With r2SCAN, we obtain for a substitutional F impurity at the S site (next to 3 Cr) in SrCuCrS₃ (No. 11) (F doping level: 16.7%) a lattice parameter a of 7.335 Å, a cell length b of 3.851 Å, a unit-cell edge length c of 8.296 Å, an average distance from the dopant site to its 3 nearest neighbors of 2.320 Å and a relative change in mean atomic volume of -2.390 %.

In the lab, ScOsGe (P-62m) shows a = 6.928 Å. With r2SCAN, we obtain for ScOsGe (No. 189) a lattice parameter a of 6.968 Å, a unit-cell edge length c of 3.437 Å, a density ρ of 10.61 g/cc, an average nearest-neighbor distance of 2.597 Å and a min. internuclear distance of 2.474 Å.

With r2SCAN, we obtain for Ba₂Mg₂BiSbH₂ (No. 11) a lattice parameter a of 9.372 Å, a cell length b of 4.689 Å, a unit-cell edge length c of 9.548 Å, a density ρ of 5.193 g/cc, an average nearest-neighbor distance of 2.792 Å and a conventional unit-cell parameter β of 90.00 °.

When GaS (P63/mmc) is measured, a = 3.587, c = 15.504 Å (2H hexagonal (beta), X-ray diffraction). With r2SCAN+D3(BJ), we obtain for β-GaS (P63/mmc) a lattice parameter a of 3.580 Å and a unit-cell edge length c of 15.50 Å.

Calculations on Ge₄SSeTe₂ (No. 160) with r2SCAN yield a lattice parameter a of 4.027 Å and a unit-cell edge length c of 42.91 Å.

Experiment gives TiO2 (I41/amd) a = 3.776, c = 9.486 Å (anatase). With r2SCAN, we obtain for anatase (titanium dioxide) a lattice parameter a of 3.786 Å and a unit-cell edge length c of 9.591 Å.

With r2SCAN, we obtain for a substitutional As impurity at the S site (next to 1 Mg and 3 Y) in Mg₂Y₃CrS₈ (No. 166) (substitution level 1/16) a lattice parameter a of 7.749 Å, a unit-cell edge length c of 18.93 Å, an average distance from the dopant site to its 4 nearest neighbors of 2.734 Å and a relative change in mean atomic volume of 0.960 %.

With r2SCAN, we obtain for a substitutional Nb impurity at the Ta site in A15 Ta₃Au (No. 223) (substitution level 1/24) a lattice parameter a of 5.211 Å, an average distance from the dopant site to its 14 nearest neighbors of 3.030 Å and a relative change in mean atomic volume of 0.004 %.

With r2SCAN, we obtain for Ge substituting for Si (6-fold site) in ZrNi6Si4 (P-6m2) (25% Ge) a lattice parameter a of 6.593 Å, a unit-cell edge length c of 3.597 Å, an average distance from the dopant site to its 6 nearest neighbors of 2.385 Å and a relative change in mean atomic volume of 2.053 %.

Calculations on a substitutional Rh impurity at the Al site in 3R-cuprous aluminate (substitution level 1/7) with r2SCAN yield a lattice parameter a of 2.876 Å, a unit-cell edge length c of 16.97 Å, an average distance from the dopant site to its 6 nearest neighbors of 2.033 Å and a relative change in mean atomic volume of 2.410 %.

With r2SCAN, we obtain for Zr₂S (No. 164) a lattice parameter a of 3.527 Å and a unit-cell edge length c of 5.658 Å.

With PBEsol, we obtain for a (101) film of Sr3Co2O4Cl2 (about 8 Å thick) a lattice parameter a of 3.863 Å, a cell length b of 22.84 Å, an average nearest-neighbor distance of 2.244 Å and a thickness between the outermost atoms of 7.225 Å.